Simulation summary

Q: What does PBE+U give for K2Fe4O7 (P-31m, trigonal)?
A: The average volume per atom is 12.8 A^3/atom.

Task: estimate the PBEsol+D3 result for AlSb (F-43m).
Answer: average volume per atom 29.2 A^3/atom
Experiment gives it a volume of 28.86 Å³/atom (diffraction).

Task: estimate the GFN1-xTB (tight binding) result for Ge8Si7C (Cm, monoclinic).
Answer: average volume per atom 21.4 A^3/atom

Q: What does GGA-PBEsol give for NbTi2MoN4 (P4/mmm) (at 2 GPa)?
A: The average volume per atom is 9.7 A^3/atom.

Task: estimate the GGA-PBEsol result for Mg2Zn3O5 (Imm2, orthorhombic).
Answer: average volume per atom 11.9 A^3/atom

Q: What does DFT-LDA give for cassiterite (SnO2) (-3% strain applied along the [001] axis)?
A: The average volume per atom is 12.1 A^3/atom.
In experiments on unstrained SnO2 (P42/mnm), the volume is 11.92 Å³/atom (diffraction).

Task: estimate the r²SCAN result for Y3CH5 (P-62m).
Answer: average volume per atom 12.9 A^3/atom

Q: What does GGA-PBE give for GdYO2 (R3m, rhombohedral)?
A: The average volume per atom is 19.0 A^3/atom.

Q: What does GGA-PBEsol give for M'-type DyTaO4 (+1% equibiaxial strain in (010))?
A: The average volume per atom is 12.3 A^3/atom.
As measured, unstrained DyTaO4 (P2/c) has a volume of 12.36 Å³/atom (diffraction).

Task: estimate the GGA-PBE result for Pd2Ni2SeSTe2 (P3m1, trigonal).
Answer: average volume per atom 18.3 A^3/atom

Q: What does MACE-MPA-0 (machine-learned potential) give for ScAlO3 (C2/m)?
A: The average volume per atom is 10.6 A^3/atom.
In the lab, ScAlO3 (Pnma) shows a volume of 9.30 Å³/atom (diffraction).

Q: What does PET-OMat-S (machine-learned potential) give for CdZn4Se5 (R3m, rhombohedral)?
A: The average volume per atom is 24.8 A^3/atom.

Q: What does MACE-MPA-0 (machine-learned potential) give for CdZnSi2O6 (R3, rhombohedral)?
A: The average volume per atom is 10.7 A^3/atom.

Task: estimate the GGA-PBEsol result for MgCdZn2Te4 (Cm, monoclinic).
Answer: average volume per atom 30.8 A^3/atom

Task: estimate the BLYP result for Mg2SO (P4/mmm, tetragonal) (-1% equibiaxial strain in (001)).
Answer: average volume per atom 14.5 A^3/atom

Task: estimate the rVV10 result for ReSn2S6 (P-3m1).
Answer: average volume per atom 21.8 A^3/atom